First-principles data

ScIn₄Al₃N₈ [No. 6] / r2SCAN / hole eff. mass (directional harmonic avg.): 0.666 m_e
SrYbMg4Sb4 [P2/m] / PBEsol / lattice parameter b: 4.676 Å / cell length c: 8.054 Å / calculated density: 4.949 g/cm^3 / average distance from each atom to its closest neighbor: 2.918 Å / angle β between the conventional lattice vectors a and c: 90.10 degrees
IrCo2CuAl2 [P-4m2] / revPBE (remark: not the ground state; doubtful) / V/N: 15.9 Å³/atom
antifluorite dimagnesium plumbide / LDA / V/N: 26.0 Å³/atom [experiment: volume = 26.62 Å³/atom (diffraction)]